Calculations on IrPrSi (#129) with PBEsol yield a computed VBM–CBM gap of 0.0 eV.

With r2SCAN+rVV10, we obtain for SnZn2C2 (#44) an E_form of 0.9 eV atom⁻¹.

Measurements on MnBa2O3 (Cc) at ambient pressure find a volume of 17.88 Å³/atom (diffraction). With r²SCAN, we obtain for MnBa2O3 (#164) (at 16 gigapascals) an average volume per atom of 15 A^3/atom.

With evGW0@r2SCAN, we obtain for Ga2ZnAg2S5 (#8) a computed lowest direct bandgap of 1.892 eV.

With HISS, we obtain for ZnMnSrAs (#129) a magnetic moment per atom of 1.2 Bohr magnetons per atom.

With mBJ, we obtain for SrPtTeO6 (P312) a harmonic average of the effective mass of holes over crystal directions of 4.227 m_e.

With r2SCAN+rVV10, we obtain for Zr2TiS6 (P-31m) (P-31m order with 67% unlike pairs) an average volume per atom of 22 A^3/atom.

Calculations on Ga3Cu2Ti3 (#189) with MACE-MPA-0 (machine-learned potential) yield a G_H of 52.06 GPa, a Hill-averaged Young's modulus of 135.2 GPa, an elastic tensor component C11 of 168.9 GPa, an elastic tensor component C12 of 74.95 GPa, an elastic tensor component C13 of 92.72 GPa and an elastic tensor component C33 of 148.6 GPa.

Experimentally, AgBiTe2 (rocksalt (B1), Fm-3m) has a band gap of 0.3 eV. With PBEsol+D3, we obtain for AgBiTe2 (silver bismuth ditelluride) (#122) a computed VBM–CBM gap of 0.5 eV.

Calculations on FeGeAl (#107) with PBEsol yield an E_form of -0.2 eV atom⁻¹.

When MgGeN2 (Pna21) is measured, the density is 4.41 g/cm³ (X-ray density, X-ray powder diffraction). With r²SCAN, we obtain for MgGeN2 (Cm) an a-axis lattice constant of 10.55 angstrom, a cell parameter along the b axis of 3.150 angstrom, a c-axis lattice parameter of 5.733 angstrom, a theoretical density of 4.404 g/cm³, a mean NN distance of 1.888 angstrom and an interaxial angle β in the conventional cell of 98.59 degrees.

Calculations on BiInCu3Ni (#156) with r²SCAN yield an a-axis lattice constant of 4.123 angstrom, a c-axis lattice parameter of 6.829 angstrom, a theoretical density of 9.469 g/cm³ and a mean NN distance of 2.538 angstrom.

With HSE06, we obtain for Cu4Pd4La3 (#71) (ε_[100] = +1.5%, uniaxial) an average DOS within approximately ±0.4 eV of the Fermi level of 0.357 states/eV per atom, a strain energy per atom of 1.125 meV atom⁻¹ and an applied uniaxial stress (σ > 0 for tension) of 1.268 GPa.

With HSE06, we obtain for CaMgHg2Al2 (P-3m1) (remark: doubtful: it includes the strain energy of another functional's geometry) an E_form of -0.3 eV atom⁻¹.

With PBE+U, we obtain for Cs2CrO3 (Cmce) a maximum local spin moment of 1.920 Bohr magnetons.

With PBEsol, we obtain for SiP2O7 (silicon diphosphate) (#176) ((0001) biaxial strain, ε = -1%) a low-frequency dielectric constant of 6.